Computed values

compound; symmetry; system; measured; theory; remark; result
AlN; -; under biaxial strain of +1.5% in the (0001) plane; unstrained AlN (hexagonal, P63mc): band gap 6.28 eV (0 K); GW (G₀W₀@PBE); -; theoretical smallest direct gap 5.684 eV
GaAlNAs; Cm, monoclinic; Cm site ordering, fraction of unlike pairs = 56%; -; r2SCAN+rVV10; doubtful: it includes the strain energy of another functional's geometry; energy of formation -0.46 eV per atom
L10 AuCu; P4/mmm; +2% biaxial strain in the (001) plane, other dimensions held; -; PET-OMat-S (machine-learned potential); without LO-TO splitting; top optical phonon 168 cm⁻¹
ZrSiC2; P3m1, trigonal; P3m1 site ordering, fraction of unlike pairs = 25%; -; GGA-PBEsol; -; volume 13.2 Å³ per atom
KNbO3; P4mm; +2.4% uniaxial strain along [100]; -; r2SCAN+D3(BJ); -; theoretical band gap 1.95 eV
Mg2PBr; R3m, rhombohedral; -; -; SevenNet-l3i5+D3(BJ) (machine-learned potential); -; energy of formation -0.83 eV per atom
Au2P3; C2/m, monoclinic; uniaxial [001] strain of +4.5%, laterally clamped; -; PET-OMat-S (machine-learned potential); -; "energy relative to the unstrained cell 13.35 meV/atom; uniaxial stress, positive in tension 4.716 GPa"
IrNa2O3; C2/m, monoclinic; -; -; HSEsol; -; net moment 0.17 μB per atom
CuAl2; P4/mmm, tetragonal; -; CuAl2 (I4/mcm): volume 14.96 Å³/atom (diffraction); GGA-PBE; -; volume 16.4 Å³ per atom
Ni3Co2Fe; C2/m, monoclinic; external pressure of 5 GPa; -; GGA-PBEsol; -; volume 10.3 Å³ per atom
Hg3AsSe4I; P63mc; -; a = 7.705, c = 10.001 Å (single crystal, 293 K, single-crystal X-ray diffraction); PBE+D3(BJ); -; "lattice constant a 7.807 Å; lattice constant c 9.756 Å; density 7.220 g/cm³; mean distance to the nearest neighbour 2.598 Å; shortest distance from Se to its first shell of neighbours 2.441 Å; longest distance from Se to its first shell of neighbours 2.686 Å"
Ga2Mn3V3N2; P-4m2, tetragonal; under biaxial strain of -1% in the (110) plane; -; GGA-PBE; -; volume 11.5 Å³ per atom
NaI; Pm-3m; -; -; DFT-LDA; -; mean electron mass 0.23 electron masses
ordered MoSe1.75Te0.25; Pm, monoclinic; under biaxial strain of +1.5% in the (001) plane; -; PBE+D3(BJ); -; "hole mass (harmonic mean over directions) 0.897 m_e; energy relative to the unstrained cell 5.459 meV/atom; mean in-plane stress, positive in tension 2.992 GPa"
ZrTiO4; Cmmm; +0.8% biaxial strain in the (100) plane; -; PET-MAD-S 1.6 (machine-learned potential); -; "energy relative to the unstrained cell 2.352 meV/atom; mean in-plane stress, positive in tension 4.028 GPa"
ordered In0.5Sc0.25Al0.25N; P3m1, trigonal; -; -; PET-MAD-S 1.6 (machine-learned potential); -; volume 14.0 Å³ per atom